CoPt2Al4 (R-3m), neutral Al interstitial, 28-atom cell
functional: r²SCAN
DOS near E_F (about ±0.4 eV): 0.256 states/eV per atom
DOS spin polarization near E_F: 26.70 %
total spin magnetic moment of the cell: 2.748 μB
largest atomic spin magnetic moment: 1.225 μB

hexagonal CoFe7 (11-20) surface (P-6m2), 3.6 Å film
functional: HSE
calculated bandgap: 0.0 eV

monoclinic SnGaY2Ge (P2_1/m), Cd replacing Ga, 1 in 6
functional: LDA
DOS near E_F (about ±0.4 eV): 0.581 states/eV per atom

monoclinic Ti6N5 (C2/m), neutral vacant N site (site 2 of 3), 33-atom cell, N-rich
functional: PET-OMat-S (machine-learned potential)
formation enthalpy: 3.4 eV

rhombohedral PbLu2Cl2 (R-3m), 2D sheet, 1 layer
functional: TM
work function Φ: 3.5 eV

Zr2O, film with its surfaces parallel to the (010) planes, about 8 Å thick, with Ti for the outermost Zr
functional: HISS
remark: doubtful: this k-mesh is coarse for a metal
work function Φ: 3.0 eV

orthorhombic In2Au8Ge (Immm)
functional: r²SCAN
length of lattice vector a: 4.094 Å
lattice parameter b: 8.603 Å
c lattice constant: 11.92 Å
ρ_calc: 14.85 g/cm³
average nearest-neighbor distance: 2.833 Å
shortest nearest-neighbor distance: 2.803 Å

GaTe (R-3m), sheet, 1 layer
functional: rVV10
ionization potential: 5.4 eV
expt.: GaTe (C2/m): ionisation energy = 4.95 eV

cubic TaFeSr2O6 (Fm-3m), P replacing O, 1 in 24
functional: r²SCAN
remark: not the ground state; doubtful: two programs disagree under PBEsol
total spin magnetic moment of the cell: 19 μB

monoclinic Bi2SO6 (0 0 1) surface (C2/c), 3.9 Å film
functional: HSE
ionization potential: 7.1 eV

Ni (Fm-3m)
functional: EAM (force field)
compression modulus: 181 GPa
expt.: bulk modulus = 180 GPa (fcc, approximate value)

3R-InSe, 2D sheet, 1 layer
functional: HSE06@PBE
calculated bandgap: 2.3 eV
expt.: InSe (gamma, layered, R3m): optical gap = 1.9 eV (few layers, 2 layers, photoluminescence)

La2AlSi (P21/m)
functional: PET-MAD-S 1.6 (machine-learned potential)
mean atomic volume: 27 A^3/atom

tetragonal GaIn3Mg12 (P4/mmm)
functional: r²SCAN
remark: doubtful
DOS near E_F (about ±0.4 eV): 0.350 states/eV per atom

monoclinic AgTeI (1 1 0) surface (C2/m), 11.7 Å film
functional: LAK
remark: doubtful: it includes the strain energy of another functional's geometry
E_surf: 0.3 J/m²

Si4GeSn3 (Pmm2), neutral Ge vacancy, 32-atom cell, from the pure elements
functional: r²SCAN
formation enthalpy: 2.0 eV

trigonal HfSTe (P-3m1), I replacing Te, 1 in 8
functional: HSE06+D3(BJ)
energy of substitution: -0.4 eV

AgOF, (010) film, about 10 Å thick (on the ordered crystal's own axes)
functional: vdW-DF-cx
remark: doubtful: the cell's symmetry or starting geometry may have kept it from a lower structure
calculated minimum direct energy gap: 0.290 eV

rock-salt ScSe (Fm-3m)
functional: r²SCAN+SOC
DOS near E_F (about ±0.4 eV): 0.632 states/eV per atom

monoclinic Zr2Hf5N2 (0 1 0) surface (C2/m), 8.8 Å film
functional: MS-PBEl
calculated bandgap: 0.0 eV

orthorhombic Ba3Ge4 (0 1 0) surface (Immm), 12.4 Å film
functional: r²SCAN
average nearest-neighbor distance: 2.914 Å
film thickness (nucleus to nucleus): 10.46 Å
shortest nearest-neighbor distance: 2.431 Å

orthorhombic PtCaAs (1 1 0) surface (Pmc2_1), 7.8 Å film
functional: HISS
ionization potential: 3.8 eV

monoclinic Tl3Ag2NaS6 (C2/m)
functional: WC
remark: doubtful: it includes the strain energy of another functional's geometry
excess enthalpy over a mechanical mixture of R-3m AgTlS2 and R-3m NaTlS2: 12.02 meV per atom

tetragonal AlAgSe2 (1 0 1) surface (P4_2/m), 8.6 Å film
functional: GGA-PBEsol
E_surf: 0.4 J/m²

rhombohedral MoTaN (11-20) surface (R3m), 5.9 Å film
functional: BEEF-vdW
DOS near E_F (about ±0.2 eV): 0.636 states/eV per atom

tetragonal Nb3ZrC2N2 (1 1 0) surface (P4/mmm), 4.5 Å film
functional: r²SCAN
calculated bandgap: 0.0 eV

tetragonal PdTiZr (1 0 0) surface (P4/nmm), 7.9 Å film
functional: r²SCAN+rVV10
remark: doubtful: it includes the strain energy of another functional's geometry
E_surf: 2.3 J/m²

TaNbAgS4, neutral Ag-on-Nb antisite in a sheet, 28-atom cell
functional: TM
remark: doubtful
work function Φ: 5.4 eV

rhombohedral Hf3Al2Sr3O12 (R3)
functional: GGA-PBEsol
calculated maximum bandgap in the neighbourhood of the Fermi energy: 4.156 eV
calculated E_LUMO − E_HOMO: 4.156 eV

PbSn2Te3 (Immm), (010) surface, 9.5 Å film
functional: HISS+SOC
electron affinity (EA): 4.2 eV

orthorhombic PdRb2O2 (0 1 0) surface (Cmc2_1), 5.6 Å film
functional: r²SCAN+D3(BJ)
electron affinity (EA): 0.4 eV

monoclinic SnGe6S3Te4 (Cm), neutral vacant S site (next to 3 Ge), 28-atom cell
functional: HSE
calculated maximum bandgap in the neighbourhood of the Fermi energy: 0.476 eV
calculated E_LUMO − E_HOMO: 0.476 eV